Calculated properties

We ran MACE-MPA-0 (machine-learned potential) on orthorhombic AcCl4K (#74) and found that its cell volume per atom is 32.3 Å³/atom.
We ran PBEsol+SOC on orthorhombic SSeU (#62) (+1.5% [100] uniaxial strain, lateral dimensions fixed) and found that its magnetic moment is 0.52 μB per atom. Experiment gives unstrained SSeU (Pnma) a saturation moment per atom of 0.3633 μB (2 K, SQUID magnetometry).
We ran CHGNet 0.3.0 (machine-learned potential) on cubic AlMnPdPt (#216) (at a pressure of 4 GPa) and found that its cell volume per atom is 14.3 Å³/atom.
We ran HSE06 hybrid DFT on orthorhombic Nb2NiV (#40) (+1.6% [010] uniaxial strain, lateral dimensions fixed) and found that its calculated band gap Eg is 0.00 eV.
We ran CHGNet 0.3.0 (machine-learned potential) on rhombohedral Pb3Si13 (#160) (at a pressure of 4 GPa) and found that its cell volume per atom is 22.0 Å³/atom.
When orthorhombic Dy2FeRu3Si4 (#21) is calculated with MACE-MPA-0 (machine-learned potential), the lowest optical-branch frequency at the BZ center (negative for an imaginary mode) is 86.00 cm⁻¹.
When C2H10N2Se5 (P21212) is calculated with DD-r2SCANH, the calculated band gap Eg is 2.14 eV.
We ran DFT (PBEsol) on monoclinic Cu2Ni (#12) (at a pressure of 16 GPa) and found that its N(E) within ~0.2 eV of EF is 0.656 states/eV per atom.